rVV10 gives α-arsenic telluride (biaxial ε∥ = +1%, (001) plane) (remark: without LO-TO splitting) a maximum zone-center phonon frequency (no LO-TO splitting) of 180 cm-1. Measurements on unstrained As2Te3 (alpha, monoclinic, C2/m) find a highest zone-centre phonon of 200 cm⁻¹ (powder, 300 K, Raman spectroscopy). PBEsol predicts that Pt6MoNb in No. 187 has a bulk modulus of 289 GPa.